Computed values

1. Sn2S2SeTe (space group P3m1), Sb substituting for Te, under +1% of biaxial strain in the (0001) plane (on the ordered crystal's own axes), 1 in 4: LDA average DOS within approximately ±0.4 eV of the Fermi level 0.313 states/eV per atom
2. Ge2SSe3, point defect Vac_Se^0 (site 1 of 3) in a sheet, cell size N_atoms = 36: PBEsol average DOS within approximately ±0.4 eV of the Fermi level 0.217 states/eV per atom
3. WC-type NbN (space group P-6m2): r²SCAN+D3(BJ)-ATM+SOC volume 10.8 Å^3/atom [experiment: volume 10.44 Å³/atom (diffraction)]
4. CsKPtCl3Br3 (space group R3m), (11-20) surface plane, film 15.0 angstroms in thickness: r²SCAN+D3(BJ)-ATM CBM depth below vacuum 5.05 eV
5. Ga4AlSb5 (space group R3m), (11-20) surface plane, film 6.6 angstroms in thickness: r²SCAN+D3(BJ) CBM depth below vacuum 4.58 eV
6. Sn2GeSSe5, 2D form: HSE06 (remark: doubtful) VBM depth below vacuum 6.52 eV
7. mercury telluride (space group F-43m), (110) surface plane, film 7.1 angstroms in thickness: SCAN CBM depth below vacuum 4.36 eV [experiment: HgTe (F-43m): electron affinity 5.5 eV]
8. Si5C2Ge3 (space group Imm2), (100) surface, 7.0 Å film: PBEsol work function φ 4.68 eV
9. Cd2P3Cl (space group C2/c): PBEsol (remark: doubtful: differences from other cells or methods may come from unequal k-meshes, smearings or other settings) average electronic part of the relative permittivity 8.886, directionally averaged long-wavelength refractive index 2.981
10. AlB2-type tantalum diboride (space group P6/mmm), point defect Hf_Ta, doped at 1 in 8, biaxially strained by +0.75% in the (0001) plane: PBE unit-cell edge length a 3.121 Å, c-axis length 3.332 Å, average distance from the dopant site to its 12 nearest neighbors 2.464 Å, change in average atomic volume 0.567 %
11. wurtzite AlN (space group P63mc), (10-10) surface, 13.5 Å film: PBE+D3(BJ) VBM depth below vacuum 5.64 eV [experiment: AlN (P63mc): ionisation energy 9.5 eV (air-exposed epitaxial film, unchanged after sputter and anneal, synchrotron ARUPS)]
12. SnPtS2Se2 (space group Pm), 2D form, 2-layer: LDA theoretical direct band gap 1.061 eV
13. lithium metatitanate (space group Immm): PBEsol volume 8.5 Å^3/atom [experiment: Li2TiO3 (C2/c): volume 8.86 Å³/atom (diffraction)]
14. TaIrSi (space group Pnma): PBEsol average DOS within approximately ±0.4 eV of the Fermi level 0.317 states/eV per atom
15. B20 manganese monosilicide (space group P213), (001) surface plane, film 6.7 angstroms in thickness: PBEsol work function φ 4.37 eV
16. ScB2N3 (space group C2/m), (100) surface plane, film 15.9 angstroms in thickness: PBE γ_surf 0.25 J/m^2
17. GaAlB4N6 (space group P3m1): PBE G_Hill 189.2 GPa, Hill-averaged Young's modulus 460.5 GPa, C11 515.9 GPa, C12 144.6 GPa
18. FeNiB2 (space group C2/m): r2SCAN average DOS within approximately ±0.4 eV of the Fermi level 0.396 states/eV per atom, spin polarization near the Fermi level -11.09 %, highest spin magnetic moment among all atomic sites 1.227 μB
19. NaLiAu2Ge2 (space group Imm2), point defect Vac_Au^0, vs. pure elements, 24 atoms/cell: PBEsol formation energy 1.30 eV
20. Sn2GeTeSe5, 2D form: LDA (remark: doubtful) work function φ 5.40 eV
21. MgAl4 (space group R-3m), (10-11) surface plane, film 7.6 angstroms in thickness: PBE work function φ 3.93 eV
22. LiAg2 (space group P2/m): MACE-MPA-0 (machine-learned potential) bulk modulus B_0 49 GPa
23. GeSi3 (space group Pmm2), point defect Vac_Si^0 (site 3 of 3), +1% biaxial strain in the (100) plane (cubic {110}), 32-atom supercell, Si-rich conditions: PBEsol formation energy 3.23 eV
24. magnesium germanium phosphide (space group I-42d): PBE unit-cell edge length a 5.796 Å, c-axis length 10.73 Å, calculated density 2.926 g/cc, mean NN distance 2.404 Å, shortest interatomic distance d_min 2.355 Å [experiment: MgGeP2 (sphalerite, F-43m): density 2.92 g/cm³ (298 K, X-ray)]